DFT results

According to r2SCAN, Sr₂MgPoO₆ in R3, no. 146 has a net magnetization of 0.00 μ_B/atom.
According to RPBE, YAcPdSe₂S in Cmcm, no. 63 (compare: mixture) has a volume V from the Hammer–Hansen–Nørskov functional (RPBE) of 24.43 A^3/atom and a RPBE enthalpy of formation ΔH_f at 0 K of -1.642 eV/atom.
According to r²SCAN+rVV10, TlNbOBr₄ in C2, no. 5 has a net magnetization of 0.00 μ_B/atom.
According to r²SCAN+U, ScNbO4 in Cm has a net magnetization of 0.00 μ_B/atom.
According to HSE06, BaSbO₂Cl in Cmcm, no. 63 has a theoretical band gap of 4.03 eV.
According to r²SCAN+rVV10, CsMgP in P4/nmm, no. 129 has a density of 3.67 g/cm^3, a ΔE vs. competing phases of -156 meV atom⁻¹ and a cohesion energy of 2.87 eV/atom.
According to vdW-DF-cx, AgNb₂Se₄ in P3m1, no. 156 has a heat of formation of -0.71 eV/atom.
According to GW (G₀W₀@r²SCAN), LaSbOSe₂ in Pmn2₁, no. 31 has a theoretical band gap of 0.46 eV. Measurements on LaSbOSe2 (P4/nmm) find a band gap of 1.0 eV (powder, diffuse reflectance).